DFT results

Q: What does SevenNet-0 (machine-learned potential) give for zinc-blende lithium bromide?
A: The longitudinal wave velocity of the polycrystalline aggregate is 3.441 km s⁻¹, the transverse sound velocity v_t of the polycrystalline aggregate is 1.752 km s⁻¹ and the θ_D^el is 197.0 K.
Experimentally, LiBr (Fm-3m) has a longitudinal speed of sound of 3.621 km/s (isotropic speed) and a transverse speed of sound of 2.07 km/s (at 298 K). Experimentally, LiBr (NaCl structure, Fm-3m) has a Debye temperature of 246.8 K (from elastic constants, zero pressure).

Task: estimate the r2SCAN meta-GGA result for CdSnAs2 (space group R-3m).
Answer: longitudinal wave velocity of the polycrystalline aggregate 4.022 km s⁻¹, transverse sound velocity v_t of the polycrystalline aggregate 2.091 km s⁻¹ and θ_D^el 245.6 K
As measured, CdSnAs2 (I-42d) has a transverse speed of sound of 2.06 km/s and a Debye temperature of 234 K (from lattice thermal conductivity and specific heat near 4 K).

Q: What does PET-OMat-S (machine-learned potential) give for LiAg2Al (space group Fm-3m)?
A: The longitudinal wave velocity of the polycrystalline aggregate is 4.239 km s⁻¹, the transverse sound velocity v_t of the polycrystalline aggregate is 2.300 km s⁻¹ and the θ_D^el is 303.7 K.

Task: estimate the MACE-MPA-0+D3(BJ) (machine-learned potential) result for ordered Mg2Ge0.5Si0.5O4 (space group F-43m) (with the lattice vectors of Mg4SnSiO8).
Answer: longitudinal wave velocity of the polycrystalline aggregate 8.320 km s⁻¹, transverse sound velocity v_t of the polycrystalline aggregate 5.028 km s⁻¹ and θ_D^el 754.0 K